DFT results

Formula	Symmetry	System	Functional	Remark	Theoretical bandgap [eV]	experiment
Ta4Al2CN	P-3m1	(11-20)-oriented surface, 7.5 Å thick film	r²SCAN+SOC	-	0.00	-
ScAgTe2O8	Cmmm	(010)-oriented surface, 7.1 Å thick film	HSEsol	-	1.04	-
Sr2GeAsSb	P-1	(010) surface, 14.0 Å film	DFT-r2SCAN	-	0.00	-
BaSrMgPd	R3m	-	DFT-HSE06	-	0.00	-
ordered Cs0.5Na0.5MgBi	P4mm	-	evGW@r²SCAN	-	0.86	-
Zr3Se4	-	slab model of the (001) surface, thickness of about 12 Å, with substitution of the outermost Se by Te	HISS	-	0.00	-
La4Zn2In	R-3m	(10-11) surface, 8.9 Å film	DFT-HSE06	-	0.00	-
gray arsenic	R-3m	two-dimensional structure, number of layers: 1	HSE06+D3(BJ)	-	2.36	bulk As (amorphous): band gap = 1.18 eV (300 K)
MoRu2Al	P4/mmm	-	DFT-HSE06	-	0.00	-
Sc2FeC2	C2/m	(010)-oriented surface, 9.2 Å thick film	DFT-HSE06	-	0.00	-
La5RuTe4	I4/m	(001) surface, 9.6 Å film	DFT-HSE06	-	0.00	-
CsFe2SbP	Cmcm	-	DFT-HSE06	-	0.00	-
LuOCl	C2/m	-	rev-vdW-DF2	-	4.42	-
HfSe2 (hafnium(IV) selenide)	R-3m	two-dimensional structure, 2-layer-thick film	HSE06+D3	-	1.19	bulk HfSe2 (1T): band gap = 1.1 eV (indirect)
W3P2N	P-62c	-	rSCAN	-	0.00	-
NbWMo2	Immm	(100)-oriented surface, 6.3 Å thick film	r²SCAN+SOC	-	0.00	-
RuP3	P-1	-	DFT (LDA)	-	0.93	-
γ-zirconium monohydride	-	-	DFT-PBEsol	-	0.00	-
SiC (carborundum)	Amm2	(010)-oriented surface, 12.6 Å thick film	DFT (LDA)	-	0.00	bulk SiC (21R): band gap = 2.85 eV (4 K, indirect, exciton energy gap (exciton binding energy not added))
In4GaAs4Sb	Cm	-	r²SCAN+D3(BJ)-ATM	-	0.00	-
BeZnGe2As4	I-4	-	DFT-HSE06	-	1.32	-
NaIn2I3	Immm	(001)-oriented surface, 7.2 Å thick film	DFT-HSE06	-	2.23	-
ordered Cd0.2Zn0.8S	Imm2	(010)-oriented surface, 9.6 Å thick film	DFT-HSE06	-	3.16	Cd0.2Zn0.8S (alloy, F-43m): band gap = 3.25 eV (film, 190 nm, optical absorption)
V5Pd7	C2/m	-	optB88-vdW	-	0.00	-
Tl2PtCl4Br2	I4/mmm	-	HLE16	-	1.55	-
Tl2GeF6 (thallium hexafluorogermanate)	Fm-3m	(110)-oriented surface, 9.0 Å thick film	HSEsol	-	5.86	-
Cr4AlTe8	F-43m	-	HISS	-	0.00	-
Cs5AuO2Te	P4/mmm	-	DFT-HSE06	-	2.22	-
CrNi5Zn4	P4/mmm	(110)-oriented surface, 7.3 Å thick film	DFT-HSE06	-	0.00	-
LaPdBi2	-	slab model of the (101) surface, thickness ≈ 8 Å, indices referred to the ordered cell	DFT-HSE06	-	0.00	-
KTlCl4	I41/a	-	DFT-HSE06	-	3.87	-
MgMn2F6	R-3	(0001)-oriented surface, 15.2 Å thick film	HSE12	doubtful: the cell's symmetry or starting geometry may have kept it from a lower structure	5.27	-